DFT results

formula & symmetry & case & functional & remark & result & observed \\
\hline
Y$_{2}$FeGa$_{6}$ & - & thin (111)-oriented layer, about 15 Å thick (on the ordered crystal's own axes), with Zn for the outermost Ga & SOGGA & - & average DOS within approximately ±0.2 eV of the Fermi level 0.639 states/eV per atom; spin polarization near E$_{F}$ -2.10 %; maximum site-projected spin moment 1.955 Bohr magnetons & - \\
(100) KLaNb$_{2}$O$_{6}$ surface & I-42m, #121 & 11.3 Å film & DFT-r2SCAN & - & electron work function 2.8 eV & - \\
Ba$_{5}$Mg$_{4}$Ga & P4/mmm, #123 & - & DFT-PBEsol & doubtful & average DOS within approximately ±0.2 eV of the Fermi level 0.789 states/eV per atom & - \\
V$_{2}$CrB$_{6}$ & P6/mmm, #191 & Zr incorporated on the vanadium sublattice, 1 in 12 & DFT-PBEsol & - & ΔE$_{sub}$ 0.3 eV & - \\
(10-10) MgZn2-type LuRe$_{2}$ surface & - & 4.6 Å film & HSEsol & - & average DOS within approximately ±0.2 eV of the Fermi level 0.636 states/eV per atom & - \\
Ag2SnGeBr6 & R3 & neutral Ge vacancy, 40-atom cell, from the pure elements & DFT-HSE06 & doubtful: it includes the strain energy of another functional's geometry & formation energy E$_{f}$ 1.1 eV & - \\
Si$_{6}$C$_{5}$Ge & Pm, #6 & N incorporated on the C sublattice (site 3 of 5), 1 in 10 & DFT-HSE06 & - & average DOS within approximately ±0.4 eV of the Fermi level 0.101 states/eV per atom & - \\
ordered GaP$_{0.25}$As$_{0.75}$ & P-4m2, #115 & - & DFT-HSE06 & - & theoretical maximum gap around the Fermi energy 1.683 eV; theoretical ε(lowest unoccupied) − ε(highest occupied) 1.683 eV & GaP0.25As0.75 (alloy, F-43m): band gap = 1.72 eV (film, photoluminescence) \\